Calculated properties

HSE06 predicts that tetragonal AgCsO (space group I4/mmm) has a theoretical direct band gap of 2.76 eV.

HSE06 predicts that orthorhombic WLaN3 (space group Cmcm) has a theoretical direct band gap of 2.33 eV. In experiments on WLaN3 (R3c), the smallest direct gap is 2.2 eV (powder).

r2SCAN+U gives Na3Ca2WO6 (space group C2/m) a theoretical direct band gap of 1.90 eV.

HSE06 gives cubic K2CsAs (space group Fm-3m) a theoretical direct band gap of 1.46 eV, a theoretical density of 3.29 g cm⁻³ and an energy above the lowest-energy combination of other phases of 14 meV per atom.

HSE06 gives hexagonal GaFeMn3S6 (space group P6_3) a theoretical direct band gap of 2.08 eV and a theoretical density of 3.16 g cm⁻³.

HSE06 predicts that orthorhombic IrPSe (space group Pca2_1) has a theoretical direct band gap of 2.84 eV.

r2SCANh gives sulvanite Cu3NbS4 (space group P-43m) a theoretical direct band gap of 2.96 eV, a theoretical density of 4.11 g cm⁻³ and an energy above the lowest-energy combination of other phases of -78 meV per atom.

HSE06 predicts that KMnCrTe2 (space group I-4m2) has a theoretical direct band gap of 1.64 eV.

r2SCAN+rVV10 gives 1T-Gd2CBr2 a theoretical direct band gap of 0.62 eV.

HSE06 predicts that monoclinic Lu3TlK2O6 (space group C2/m) has a theoretical direct band gap of 4.16 eV, a theoretical band gap including spin-orbit coupling of 3.62 eV, a theoretical density of 7.95 g cm⁻³ and an energy above the lowest-energy combination of other phases of 45 meV per atom.

r2SCAN+rVV10 predicts that monoclinic Sn3O4 (space group P2_1/c) has a theoretical direct band gap of 2.37 eV.

HSE06 gives tetragonal CaCs2F4 (space group I4/mmm) a theoretical direct band gap of 8.35 eV.